Crystal	Symmetry	Functional	Spin moment of Co [μB]	experimental value
rutile cobalt fluoride	-	HSE06	2.65	ordered moment 2.57 μB (rutile, powder, for Co, neutron diffraction)
pyrite-type cobalt diselenide	-	r²SCAN+D4	1.09	-
Co3YB2	P6/mmm	vdW-DF3-opt2	0.00	-
Cu2CoSnS4	I-42m	BEEF-vdW	2.09	-